Q: What does r²SCAN give for BaLa$_{2}$Ga$_{2}$As$_{4}$ [P$\bar{1}$]?
A: The crystal density is 5.64 g/cm³, the energy relative to competing phases is 72 meV per atom, the cohesive energy is 4.20 eV/atom and the electronic DOS g(E$_{F}$) is 0.04 per eV per atom.

Q: What does r²SCAN give for AlCrO$_{2}$ [R$\bar{3}$m]?
A: The E$_{f}$ is -2.43 eV/atom.

Q: What does r²SCAN give for AgAlTe$_{2}$ [Pmc2$_{1}$]?
A: The magnetic moment per atom is 0.00 μB/atom.

Task: estimate the r2SCAN+rVV10 result for WAsO$_{4}$ [P3].
Answer: V/N 14.9 A^3/atom

Q: What does r²SCAN give for ScZrFe$_{3}$Ge [P6$_{3}$mc]?
A: The magnetic moment per atom is 0.00 μB/atom.

Task: estimate the r²SCAN result for GeTaN$_{3}$ [P6$_{1}$].
Answer: E$_{f}$ -0.56 eV/atom

Task: estimate the derived from r2SCAN and from the RPA on the volume (on r2SCAN's orbitals) result for Cs$_{2}$PtI$_{4}$Cl$_{2}$ [C2/m].
Answer: relative contraction on going to the RPA 4.3 %

Q: What does r²SCAN give for the (015) surface plane of V$_{3}$B$_{4}$ [Immm]?
A: The work function φ is 4.73 eV.

Task: estimate the r2SCAN+rVV10 result for MoMn$_{3}$As$_{3}$ [C2/m].
Answer: crystal density 7.07 g/cm³, energy relative to competing phases 37 meV per atom, cohesive energy 4.01 eV/atom and electronic DOS g(E$_{F}$) 0.38 per eV per atom

Task: estimate the r2SCANh result for SrLa2Re4O12 [Pm].
Answer: E$_{f}$ -2.34 eV/atom

Task: estimate the r2SCAN+rVV10 result for FeS [I$\bar{4}$m2].
Answer: maximum on-site magnetic moment 3.08 Bohr magnetons, μ_0M_s 0.00 T and energy of the lowest non-ferromagnetic order relative to the ferromagnetic state -264.7 meV per magnetic atom
When FeS (P-62c) is measured, the ordered moment is 3.21 μB (for Fe).

Q: What does r²SCAN give for Nb3C [C2/m]?
A: The E$_{f}$ is -0.38 eV/atom.

Task: estimate the r²SCAN result for K$_{3}$Tc$_{2}$O$_{4}$F$_{3}$ [I4/mmm].
Answer: E$_{f}$ -2.20 eV/atom

Task: estimate the r2SCAN+rVV10 result for ZnBe2S3 [Cc].
Answer: V/N 15.9 A^3/atom

Task: estimate the r²SCAN result for MnFeSe2 [I-42d].
Answer: V/N 23.6 A^3/atom

Task: estimate the r²SCAN result for V$_{3}$Mn$_{2}$C$_{2}$ [I4/mmm].
Answer: calculated E$_{g}$ 0.00 eV